At the PBEsol level, ZrW2C3 [P-3m1, No. 164] shows a density of states within about 0.2 eV of the Fermi energy of 0.445 states/eV per atom.
At the r2SCAN+rVV10 level, Mo3WHf2N6 [P3m1, No. 156] (under uniaxial strain of +0.8% in the [0001] direction) shows a density of states within about 0.4 eV of the Fermi energy of 0.386 states/eV per atom.
According to PBE+D4, 4H-ZnS ((10-10)-plane biaxial strain: +1.6%, cell clamped out of plane) has a calculated smallest valence-to-conduction band gap at the same k-point of 2.077 eV. As measured, unstrained ZnS (4H, P63mc) has a band gap of 3.85 eV.
At the HSE03 level, LiBaScTeO6 [F-43m] shows a calculated smallest valence-to-conduction band gap at the same k-point of 2.568 eV.
At the PBE level, VMoS5 [I4mm] (at 4 GPa) shows a volume change of -7.036 %.
At the PBE+U level, VTlLi2O4 [P2/c, No. 13] shows a ΔEf of -2.0 eV per atom.
At the LDA level, TiO2 [P6422] (-2% biaxial strain in the (0001) plane) shows a direction-averaged hole mass mh (harmonic mean) of 1.594 m0, a ΔE vs. the undeformed cell of 3.105 meV per atom and a mean in-plane stress (negative in compression) of -1.326 GPa. As measured, unstrained TiO2 (anatase, I41/amd) has a hole mass of 0.8 m_e.
According to MACE-MPA-0 (machine-learned potential), ReNa4N2S [P4/mmm, No. 123] has a lowest ω_opt(Γ) (< 0 if imaginary) of 43.21 cm⁻¹.
At the LDA level, B1 YP (remark: without LO-TO splitting) shows a maximum zone-center phonon frequency (no LO-TO splitting) of 267 cm⁻¹.
According to PBE, Cs6OCl4 [R-3c, No. 167] (-2% isotropic strain within the (0001) plane) has a cell volume per atom of 40 Å^3/atom. As measured, unstrained Cs6OCl4 (R-3c) has a volume of 38.18 Å³/atom (diffraction).
At the HSE06@PBE level, ordered Cd0.75Zn0.25Se [P3m1, No. 156] (applied [11-20]–[1-100] shear of +3%) shows a calculated band gap of 1.3 eV.
At the HSE06@PBE level, YAl5N6 [P3m1] (+3% biaxial strain in the (11-20) plane) shows a calculated band gap of 3.6 eV.
According to LDA, ordered Ge0.5Sn0.5O2 [Cmmm, No. 65] (under uniaxial strain of -3% in the [010] direction) (remark: without LO-TO splitting) has a maximum zone-center phonon frequency (no LO-TO splitting) of 839 cm⁻¹.
According to PBE, Ta2AgLaO7 [I-4m2, No. 119] (under uniaxial strain of +2% in the [110] direction) has an average Poisson strain of -0.705 %.
According to PBEsol, TiTa2C3 [C2/m, No. 12] (under uniaxial strain of -4.5% in the [100] direction) has a cell volume per atom of 10 Å^3/atom.
According to PBEsol, CsCl-type AlRu (+1.5% isotropic strain within the (111) plane) has a calculated band gap of 0.0 eV. In experiments on unstrained AlRu (Pm-3m), the band gap is 0 eV (metallic, no gap).
According to PBEsol, Pd3Cs2Se4 [Fddd, No. 70] (cell parameters taken from Rb2Pd3Se4) has an average nearest-neighbor distance of 2.699 angstrom and an avg. NN distance at the Cs site (17 neighbors) of 3.792 angstrom.
At the PBE level, ordered Cd0.25Zn0.75O [Cm, No. 8] shows an a-axis lattice constant of 12.38 angstrom, a b lattice parameter of 3.364 angstrom, a unit-cell edge length c of 5.860 angstrom, a volumetric mass density of 5.734 g/cm3, an average nearest-neighbor distance of 2.026 angstrom and a conventional unit-cell parameter β of 117.9 deg.
According to PBEsol, delafossite CoPtO2 (at a pressure of 4.5 GPa) (remark: doubtful) has a density of states within about 0.2 eV of the Fermi energy of 0.185 states/eV per atom, a ħω_p,c of 0.211 eV and a (ρλ)_c of 6645 10⁻¹⁶ Ω m².
According to HSE06@PBE, ilmenite-type LiAsO3 ((0001)-plane biaxial strain: +1.6%, cell clamped out of plane) has a calculated band gap of 5.0 eV.
At the PBEsol level, NaAsF6 [Fm-3m, No. 225] (cell parameters taken from NaSbF6) shows an average nearest-neighbor distance of 1.857 angstrom and an avg. NN distance at the As site (6 neighbors) of 1.774 angstrom.
At the vdW-DF-C09 level, TiZrPb2O6 [Amm2, No. 38] (under uniaxial strain of -1% in the [100] direction) shows a calculated smallest valence-to-conduction band gap at the same k-point of 2.210 eV.
According to PBE, ordered Zr0.25Ti0.75O2 [Cmmm, No. 65] has a cell volume per atom of 11 Å^3/atom.
At the PBEsol level, ordered Hf0.5Ti0.5Se2 [Pc, No. 7] shows a ΔEf of -1.1 eV per atom.